Computed values

Task: estimate the DFT (LDA) result for SnCuNi2 (Fm-3m) ((111) biaxial strain, ε = -3%).
Answer: atomic volume 12 Å³ per atom
In the lab, unstrained SnCuNi2 (Fm-3m) shows a volume of 13.05 Å³/atom (diffraction).

Q: What does DFT (LDA) give for RhUSi5 (P4/mmm)?
A: The atomic volume is 15 Å³ per atom.

Q: What does PET-OMAD-S (machine-learned potential) give for Ga8Bi4As3Sb (P3m1) (remark: without LO-TO splitting)?
A: The highest phonon wavenumber at q = 0 (without LO–TO splitting) is 237 cm-1.

Task: estimate the HSE06+D3 result for coronene (C24H12) (under an applied pressure of 4 GPa).
Answer: atomic volume 8 Å³ per atom
In experiments on C24H12 (P21/c) at ambient pressure, the volume is 9.92 Å³/atom (diffraction).

Task: estimate the DFT-r2SCAN result for TaHfO4 (P4/nmm) (under an applied pressure of 5 GPa).
Answer: unit-cell edge length a 3.533 Å, cell length c 9.885 Å, theoretical density 11.40 g/cm^3, average distance from each atom to its closest neighbor 2.152 Å, minimum first-shell distance around O 2.146 Å and longest O bond length in the first coordination shell 2.506 Å

Task: estimate the rVV10 result for Ni2LuGe2 (I4/mmm).
Answer: heat of formation -0.5 eV per atom

Q: What does SevenNet-l3i5 (machine-learned potential) give for BiLiOSe (P4/nmm)?
A: The heat of formation is -1.1 eV per atom.

Task: estimate the PET-MAD-S 1.6 (machine-learned potential) result for AlIrZr (P-62m).
Answer: bulk modulus K 160 GPa

Q: What does DFT-r2SCAN give for TaGaPb4O8 (Cmmm)?
A: The atomic volume is 14 Å³ per atom.

Q: What does DFT-r2SCAN give for perovskite-type Rh3SmB?
A: The net magnetic moment μ is 0.9 μB per atom.

Task: estimate the WC result for L21 GaCo2Fe.
Answer: density of electronic states g(E) within roughly 0.2 eV on either side of the Fermi level 0.279 states/eV per atom, avg. Fermi velocity v_F 6.047 10⁵ m/s, spin polarization around the Fermi energy 57.23 % and maximum local spin moment 2.745 Bohr magnetons

Q: What does DFT-r2SCAN give for In4Ag3Ni5 (P3m1)?
A: The atomic volume is 15 Å³ per atom.

Q: What does PET-OMat-S (machine-learned potential) give for Pd2V5 (I4/mmm)?
A: The heat of formation is -0.2 eV per atom.

Q: What does PET-MAD-S 1.6 (machine-learned potential) give for SnAu5 (R32) ((11-20) biaxial strain, ε = -1.5%)?
A: The E(ε) − E(0) is 2.192 meV/atom and the half-trace of the in-plane stress tensor (compression negative) is -1.224 GPa.

Q: What does rVV10 give for C7H9NO2S (P1) (under biaxial strain of +1.5% in the (100) plane, other dimensions fixed) (remark: doubtful: the cell isn't fully relaxed)?
A: The harmonic average of the effective mass of holes over crystal directions is 5.016 m_0, the E(ε) − E(0) is 0.388 meV/atom and the half-trace of the in-plane stress tensor (compression negative) is 0.531 GPa.

Q: What does DFT-PBEsol give for Ge6SSe4Te (P3m1)?
A: The atomic volume is 22 Å³ per atom.